[PET-OMAD-S (machine-learned potential)] Cd4MgSSe4 (Imm2, No. 44): lowest optical phonon at the zone centre (negative if imaginary) = 34.20 cm⁻¹
[DFT (LDA)] Hf2ZrSe3S2Te, sheet: ionization potential = 5.41 eV
[SevenNet-l3i5 (machine-learned potential)] boron monophosphide (11-20) surface (R-3m, No. 166), 6.4 Å thick film: surface energy = 1.65 J/m²
[DFT-PBE] gamma-indium(II) selenide (R3m, No. 160), two-dimensional (2D) nanosheet, 3-layer stack: electron affinity = 4.71 eV [experiment: InSe (layered, R3m): electron affinity = 4.45 eV (few layers)]
[DFT-PBE] Pb6S5Se (P-3m1), (10-10) surface, 3.7 Å film: electron affinity = 3.57 eV
[DFT-PBEsol] CsGaSe3 (P21/c), (010) surface, 6.4 Å film: surface energy = 0.11 J/m²
[DFT-PBEsol] Mo4Ta (0001) surface (R-3m, No. 166), 18.2 Å thick film: mean distance to the nearest neighbour = 2.648 Å, distance between the film's outermost nuclei = 16.76 Å, shortest distance between two atoms = 2.467 Å
[DFT-PBEsol] Ag5Mg2 (Immm, No. 71), substitutional Au impurity at the Mg site, with 25% gold: density of states within about 0.4 eV of the Fermi level = 0.282 states/eV per atom